DFT results

Q: What does HSE12s give for trigonal Nb2C (niobium hemicarbide) in #162 (cell parameters taken from W2C)?
A: The calculated bandgap is 0.00 eV.
Experiment gives unstrained NbC0.5 (alloy, orthorhombic) a band gap of 0 eV (a metal, no gap).

Task: estimate the HSE06+D3(BJ) result for trigonal CaLi2S2 in #164.
Answer: calculated bandgap 4.38 eV

Task: estimate the HSE03 result for hexagonal Nb3In in #194.
Answer: calculated bandgap 0.00 eV
In experiments on Nb3In (Pm-3n), the band gap is 0 eV (a metal, no gap).

Task: estimate the HSE06 hybrid DFT result for tetragonal GeSi2 in #119 (uniaxial strain ∥ [001]: -1.2%).
Answer: calculated bandgap 0.93 eV

Task: estimate the HSE06 hybrid DFT result for rhombohedral In3Al2NAs4 in #160.
Answer: calculated bandgap 0.00 eV

Task: estimate the HSE06 hybrid DFT result for cubic MnTiF6 (manganese fluorotitanate) in #225 (uniaxial strain ∥ [111]: -1%).
Answer: calculated bandgap 3.96 eV

Q: What does r2SCAN-L give for monoclinic LaHgHfSb3 in #11?
A: The calculated bandgap is 0.00 eV.

Q: What does revM06 give for Ca2Sc2O5 in C2/m?
A: The calculated bandgap is 6.97 eV.

Q: What does HISS give for trigonal Ca2CdZn3Se6 in #156?
A: The calculated bandgap is 2.55 eV.

Q: What does r2SCAN+D4 give for triclinic InBi3Sb4O12 in #1?
A: The calculated bandgap is 2.84 eV.

Q: What does r2SCAN+rVV10 give for ScSb3Se2Te4 in R3m?
A: The calculated bandgap is 0.35 eV.

Task: estimate the SCAN+rVV10 result for CoC2N2S2 in C2/m (at 2 GPa).
Answer: calculated bandgap 0.94 eV
Measurements on CoC2N2S2 (C2/m) at ambient pressure find a band gap of 3.2 eV (powder, diffuse reflectance).